magnesioferrite (MgFe2O4): theory against experiment

Lattice constant a: calculated: PBE+U 8.537 Å | experiment: 8.383 Å (spinel); 8.36 Å (cubic); 8.37 Å (spinel)
Volume: calculated: r²SCAN+U 10.84 Å³/atom; PBE+U 11.11 Å³/atom; r2SCAN 10.75 Å³/atom; HSE06 10.77 Å³/atom | experiment: 10.43 Å³/atom (diffraction)
Net moment: calculated: r2SCAN 0 μB/atom; r²SCAN+U 0 μB/atom; HSE06 1.429 μB/atom; PBE+U 0 μB/atom | experiment: 0.157 μB (saturation moment per atom, spinel, extrapolated to 0 K)
Static dielectric constant: calculated: r²SCAN+U and HSE06 14.3 | experiment: 8.5 (298 K)
Density: calculated: r2SCAN 4.41 g/cm³; HSE06 4.41 g/cm³; r²SCAN+U 4.38 g/cm³ | experiment: 4.52 g/cm³ (cubic); 4.5 g/cm³ (cubic)
Formation energy: calculated: PBE+U -2.116 eV/atom; r2SCAN -2.002 eV/atom; HSE06 -2.048 eV/atom; r²SCAN+U -2.067 eV/atom | experiment: -349.9 kcal/mol, or -2.168 eV/atom (formation enthalpy, 298 K); -1440 kJ/mol, or -2.1323 eV/atom (formation enthalpy, magnesioferrite, 298 K)